Calculated properties

Ge2 N8 Si3 Zr1 (Pm, #6) by PBEsol -> ρ 4.270 g/cc, nearest-neighbor distance averaged over all atoms 1.780 Å, unit-cell parameter a 7.823 Å, unit cell dimension b 3.046 Å, c-axis length 7.867 Å, cell angle beta (conventional cell) 116.1 deg
Al1 Ga1 N1 Sb1 (R3m, #160) by PBE (remark: doubtful) -> DOS near EF (about ±0.2 eV) 0.250 states/eV per atom, avg. Fermi velocity vF 8.847 10⁵ m/s
Nb-Mo-Ru compound NbMoRu6 (P4/mmm, #123), under biaxial strain of +2% in the (001) plane by rev-vdW-DF2 -> V/N 14.6 Å³ per atom
CdMg3S3Te (P3m1), +2% biaxial strain in the (0001) plane by PBEsol -> V/N 26.0 Å³ per atom
vacancy-ordered double perovskite K2TiCl6 by r²SCAN -> computed min. direct gap 2.422 eV
Pt4Tl2Bi3Cl3, sheet by HSE06@PBE (remark: doubtful) -> ionization potential (IP) 5.71 eV
Al2 As2 Ga3 Sb3 (Imm2, #44) by WC -> computed band gap Eg 0.33 eV
HfZrO4 (hafnium zirconium oxide) (P21/c, #14) by PBE -> E_f -3.48 eV atom⁻¹
rutile TiO2 (P42/mnm, #136), under biaxial strain of +2.4% in the (001) plane by PBE -> computed band gap Eg 1.93 eV [experiment: unstrained TiO2 (rutile, P42/mnm): band gap = 3.0 eV (direct)]
GaB2P3 (I-4m2) by LDA -> computed min. direct gap 0.303 eV
Ba2HfTiO6 (Fm-3m) by PBE -> E_f -3.26 eV atom⁻¹
WSTe (R3m), at 4 GPa by TASK -> me* 0.38 m0
TiPtSi (titanium platinum silicide) (F-43m, #216), -1% axial strain in the [001] direction by RPBE -> strain energy 0.671 meV per atom, uniaxial stress (+ tensile, − compressive) -1.236 GPa
Ni-Zn-Ga compound NiZnGa4 (C2/m, #12) by PBEsol -> DOS near EF (about ±0.2 eV) 0.316 states/eV per atom
Au1 S2 Sb1 (P3m1, #156) by PBE -> V/N 26.9 Å³ per atom
LiAgCl2 (lithium silver chloride) (R-3m, #166), -3% strain along [0001], no Poisson relaxation by PET-MAD-S 1.6 (machine-learned potential) -> strain energy 3.726 meV per atom, uniaxial stress (+ tensile, − compressive) -2.102 GPa
Ta2WMo2 (C2/m) by PBEsol -> unit-cell parameter a 13.08 Å, unit cell dimension b 4.496 Å, c-axis length 2.784 Å, ρ 15.11 g/cc, nearest-neighbor distance averaged over all atoms 2.733 Å, cell angle beta (conventional cell) 98.12 deg
Cs1 H6 K1 O6 Sn1 (R3, #146), (0001) biaxial strain, ε∥ = +3%, ε⊥ = 0 by PBE -> computed min. direct gap 3.378 eV
W3Ti4MoSi8 (tungsten titanium molybdenum silicide) (Pm, #6) by r²SCAN -> unit-cell parameter a 6.045 Å, unit cell dimension b 3.923 Å, c-axis length 9.677 Å, ρ 7.695 g/cc, nearest-neighbor distance averaged over all atoms 2.494 Å, cell angle beta (conventional cell) 90.09 deg
Re1 Se1 Te1, two-dimensional (2D) nanosheet by PBE (remark: doubtful) -> WF 4.16 eV
Sn2Ge3 (tin germanide) (Cm, #8), under biaxial strain of +0.75% in the (001) plane by PET-MAD-S 1.6 (machine-learned potential) -> strain energy 0.899 meV per atom, mean in-plane normal stress in the tension-positive convention 0.672 GPa
wurtzite InAs (P63mc), +1% uniaxial strain along [1-100] by PET-OMAD-S (machine-learned potential) (remark: without LO-TO splitting) -> ω_max(Γ) 208 cm-1 [experiment: InAs (P63mc): highest zone-centre phonon = 217.2 cm⁻¹ (nanostructure, 78 K, Raman scattering)]
Ga5B2N7 (R3m) by PBEsol -> me* 0.26 m0
Hf1 O8 Si1 Zr2 (Amm2, #38), using the HfZr2TiO8 cell parameters by LAK -> me* 0.84 m0
Na-W compound NaW7 (P-4m2, #115), under biaxial strain of -3% in the (110) plane by PBE -> out-of-plane strain ε⊥ for the (110) orientation 3.648 %
PbGe3 (P3m1) by PBE -> E_f 0.20 eV atom⁻¹
B4P2AsSb (Pmm2), +2% uniaxial strain along [001] by PBEsol0 -> computed band gap Eg 1.90 eV
Ge7 Si1 (P3m1, #156) by GFN1-xTB (tight binding) -> V/N 24.0 Å³ per atom
CsI (Fm-3m), -3% biaxial strain in the (001) plane by r²SCAN -> V/N 55.9 Å³ per atom [experiment: unstrained CsI (Pm-3m): volume = 47.62 Å³/atom (diffraction)]
SnSi7 (tin silicide) (R3m, #160), under biaxial strain of +2% in the (0001) plane by LAK -> computed band gap Eg 0.64 eV
CoSnS3 (cobalt tin sulfide) (R3c, #161), spin-unpolarized by LDA (remark: doubtful: it includes the strain energy of another functional's geometry) -> energy relative to the ferromagnetically initialized state -45.67 meV per Co atom
ZrPI (P3m1) by PBE+D3(BJ) -> computed band gap Eg 1.38 eV